tetragonal scheelite bismuth vanadate was studied in DFT (r2SCAN) (remark: without LO-TO splitting), where its highest-frequency Γ mode without LO–TO splitting equals 825 1/cm. When BiVO4 (monoclinic fergusonite-type (scheelite-derived), C2/c) is measured, the highest zone-centre phonon is 830 cm⁻¹ (single crystal, 300 K, Raman spectroscopy).
Within DFT-PBEsol, GePtS2Se2 [Imm2, No. 44] is found to have a bulk modulus K of 50 GPa.
Within DFT (r2SCAN), MgTlBiCl6 [P312, No. 149] (-1.2% biaxial strain in the (11-20) plane) is found to have an E_strained − E_unstrained of 0.546 meV per atom and a half-trace of the in-plane stress tensor (compression negative) of -0.233 GPa.
Within PET-OMAD-S (machine-learned potential), half-Heusler HfIrAs is found to have a mean atomic volume of 18.7 Å³/atom.